Calculated properties

Si2GeSn [#156] (+0.8% uniaxial strain along [11-20]) was studied in DFT (PBEsol), where its a equals 4.061 Å, its unit-cell parameter c equals 6.716 Å, its mass density equals 4.263 g/cm³, its average nearest-neighbor distance equals 2.430 Å, its minimum first-shell coordination distance d_min of Ge equals 2.461 Å and its longest Ge–neighbour distance in the first coordination sphere equals 2.647 Å.
Within DFT (PBE), a 2D slab of As4P3Br3 (-2.4% uniaxial strain along a shortest lattice vector) is found to have an a of 3.562 Å, a b-axis length of 24.78 Å, an average nearest-neighbor distance of 2.503 Å, a height difference Δz between the highest and lowest atoms of 4.362 Å, a minimum first-shell coordination distance d_min of Br of 2.653 Å and a longest Br–neighbour distance in the first coordination sphere of 2.806 Å.
Within PBE+U, Cs3Fe2F9 [#194] is found to have an a of 6.445 Å and a unit-cell parameter c of 15.30 Å. When it is measured, a = 6.347, c = 14.805 Å (diffraction).
Al2O3 [#58] was studied in DFT (PBE), where its a equals 4.708 Å, its b-axis length equals 9.707 Å, its unit-cell parameter c equals 3.024 Å, its mass density equals 2.450 g/cm³, its average nearest-neighbor distance equals 1.736 Å and its minimum first-shell coordination distance d_min of O equals 1.686 Å. Experiment gives Al2O3 (phase not stated) a density of 3.98 g/cm³.